First-principles data

Nb5Ir7 [Pmm2], at 4 GPa by r²SCAN → mean atomic volume 15 Å^3/atom
SnH₃BCl₅NSi [P2₁/m] by rVV10 → mean atomic volume 21 Å^3/atom
AlIr [P2₁3] by MS2 (remark: doubtful: it includes the strain energy of another functional's geometry) → formation energy -0.8 eV per atom; vs measured: AlIr (Pm-3m): formation enthalpy -185.5 kJ/mol (powder, direct synthesis calorimetry)
Zn₄Pt₅Co [P4/mmm] by rVV10 → mean atomic volume 15 Å^3/atom
FeTa₇ [Im3̄m] by PBEsol → bulk elastic modulus 212 GPa
Bi₃InAu₂ [P4/mmm] by optB88-vdW → formation energy 0.1 eV per atom
high-temperature barium metasilicate, under biaxial strain of -1.2% in the (100) plane by PBEsol → electron effective mass 0.42 mₑ
AlV₂O₆ [C2/m] by SevenNet-l3i5 (machine-learned potential) (remark: doubtful: it relaxed to a cell whose proportions differ from the given one's by over 8%) → minimum optical phonon frequency ω_min at the Γ point (imaginary modes negative) -535.7 cm-1
AgSbSe [Pnma], uniaxial [001] strain of -0.8% by B3LYP (remark: doubtful: the run may have ended in a false, metastable or unconverged electronic or spin state) → calculated bandgap energy 0.3 eV
MgTlAlTe4 [I-4] by MS2 (remark: doubtful: it includes the strain energy of another functional's geometry) → formation energy -0.5 eV per atom
Mo4Cu3Ni3 [P3m1], on the lattice of Mo4Ru3Ni3 by PBEsol → magnetic moment per atom 0.0 μB/atom
TiCaBr₅ [C2/c] by vdW-DF2 → calculated bandgap energy 0.4 eV